formula & space group & system & lab value & functional & result \\
\hline
Ni₃Co₄Pt & Pmm2, #25 & +2% biaxial strain parallel to (010) & - & PET-OMat-S (machine-learned potential) & elastic strain energy 6.770 meV atom⁻¹; average in-plane normal stress (+ tensile, − compressive) 4.453 GPa \\
Pb₄Sb₆S₁₃ & P1, #1 & - & volume = 25.01 Å³/atom (diffraction) & rVV10 & cell volume per atom 26 Å3/atom \\
Bi₂NiPdLa₂ & P-6m2, #187 & in the La₂PdNiSb₂ lattice & - & HSE06 & electronic density of states near the Fermi level (within about 0.2 eV) 0.446 states/eV per atom \\
Pt3Ni4Cu & I4/mmm & at 5 GPa & - & rVV10 & cell volume per atom 13 Å3/atom \\
CrAgTeF₂ & P4/mmm, #123 & ++− spin pattern & - & HSE06 & calculated electronic band gap 0.0 eV \\
HfSeTe & P3m1, #156 & - & - & PBEsol & electronic density of states near the Fermi level (within about 0.2 eV) 0.187 states/eV per atom; mean magnitude of the group velocity on the Fermi surface 3.480 10⁵ m/s \\
HfRh6Sn & P4/mmm & - & - & PET-OMat-S (machine-learned potential) & cell volume per atom 15 Å3/atom \\
NaCrHfTe4 & Cm & - & - & PBEsol+DMFT & long-time d-shell moment in the paramagnet (maximum over sites) 3.442 μ_B; instantaneous d-shell moment (maximum over sites) 3.638 μ_B \\
BaPbMnO4 & I4mm & - & - & ωB97X & magnetic moment per atom 0.0 μB/atom \\
PbCuY & P6₃/mmc, #194 & - & - & SevenNet-0 (machine-learned potential) & cell volume per atom 23 Å3/atom \\
Zn₂Ca₃BaN₂As₂ & Pm, #6 & - & - & r2SCAN & formation energy -1.0 eV/atom \\
Li₈Ni & I4/mmm, #139 & - & - & r2SCAN & ρ 1.242 g cm⁻³; mean distance between the nickel site and the 12 closest atoms 2.745 Å \\
AgCa₂ & P-62m, #189 & - & - & r2SCAN & cell volume per atom 31 Å3/atom \\
CdAlAu₄Ca₄ & Pmmm, #47 & - & - & PBEsol & electronic density of states near the Fermi level (within about 0.2 eV) 0.526 states/eV per atom \\
Sn4GeTe5 & I4 & - & - & r2SCAN & calculated E_g (direct) 0.335 eV \\
TlNO₂ & P3₁21, #152 & +2.4% equibiaxial strain in (0001), other strain components zero & - & HSE06 & mean nearest-neighbor separation 1.667 Å; shortest bond length from Tl to its first coordination sphere 2.913 Å; distance from thallium to the furthest atom in its first coordination sphere 3.394 Å \\